First-principles data

Hf₃Nb₂Fe₅Sb₅ (No. 44)
functional: r2SCAN
remark: the magnetic order is undecided
largest atomic magnetic moment: 1.36 μ_B
magnetisation μ_0M: 0.00 T
magnitude of the spin polarisation of the Fermi-level density of states: 0.00 %
energy of the lowest non-ferromagnetic order relative to the ferromagnetic state: -7 meV per magnetic atom

Cu₂HfRuS₅ (No. 31)
functional: r2SCAN+rVV10
remark: the magnetic order is undecided
largest atomic magnetic moment: 0.05 μ_B
magnetisation μ_0M: 0.00 T
magnitude of the spin polarisation of the Fermi-level density of states: 12 %
energy of the lowest non-ferromagnetic order relative to the ferromagnetic state: 1 meV per magnetic atom

CoNi (R-3m)
functional: r2SCAN
largest atomic magnetic moment: 1.95 μ_B
magnetisation μ_0M: 1.40 T
magnitude of the spin polarisation of the Fermi-level density of states: 75 %
energy of the lowest non-ferromagnetic order relative to the ferromagnetic state: 14 meV per magnetic atom
expt.: Co0.5Ni0.5 (alloy, fcc, Fm-3m): saturation moment per atom = 1.173 μB (298 K); CoNi (alloy, Fm-3m): ordered moment = 1.8 μB (for Co, neutron diffuse scattering)

AgNiPS₄ (No. 62)
functional: r2SCAN+rVV10
largest atomic magnetic moment: 1.40 μ_B
magnetisation μ_0M: 0.00 T
energy of the lowest non-ferromagnetic order relative to the ferromagnetic state: -14 meV per magnetic atom

Cu₅O₄F (No. 28)
functional: r2SCAN
largest atomic magnetic moment: 0.62 μ_B
magnetisation μ_0M: 0.00 T
magnitude of the spin polarisation of the Fermi-level density of states: 0.00 %
energy of the lowest non-ferromagnetic order relative to the ferromagnetic state: -30 meV per magnetic atom

Ni2MoSe5 (P-6m2)
functional: r2SCAN+rVV10
remark: the magnetic order is undecided
largest atomic magnetic moment: 0.39 μ_B
magnetisation μ_0M: 0.07 T
magnitude of the spin polarisation of the Fermi-level density of states: 0.00 %
energy of the lowest non-ferromagnetic order relative to the ferromagnetic state: 0.0 meV per magnetic atom

Ni2Cr2Se5 (P63/mmc)
functional: r2SCAN+rVV10
largest atomic magnetic moment: 2.86 μ_B
magnetisation μ_0M: 0.00 T
magnitude of the spin polarisation of the Fermi-level density of states: 0.00 %
energy of the lowest non-ferromagnetic order relative to the ferromagnetic state: -103 meV per magnetic atom

CoPd8Se8 (P-4)
functional: r2SCAN
remark: the magnetic order is undecided
largest atomic magnetic moment: 2.18 μ_B
magnetisation μ_0M: 0.00 T
magnitude of the spin polarisation of the Fermi-level density of states: 0.00 %
energy of the lowest non-ferromagnetic order relative to the ferromagnetic state: -1.3 meV per magnetic atom